Simulation summary

Ga4InSb5 in No. 119 by optB88-vdW → formation energy from the elements -0.1 eV/atom
InPdSc in No. 63 by DFT-PBEsol → formation energy from the elements -0.7 eV/atom
CuAgHgSiTe4 in I-4 by vdW-DF-cx → formation energy from the elements 0.0 eV/atom
In2B5P3As4 in No. 160 by DFT-PBEsol → formation energy from the elements 0.0 eV/atom
AlRu4Nb3 in No. 139 by DFT-HSE06 → formation energy from the elements -0.6 eV/atom
YTiAg4 in Cmmm by DFT-PBEsol → formation energy from the elements -0.1 eV/atom
Ag2ZnSnS3Se in P1 by AM05 → formation energy from the elements -0.4 eV/atom
Ga2Ru in No. 123 by DFT-PBEsol → formation energy from the elements -0.3 eV/atom; vs experimental value: Ga2Ru (Fddd): formation enthalpy -123 kJ/mol (powder, high-temperature direct synthesis calorimetry)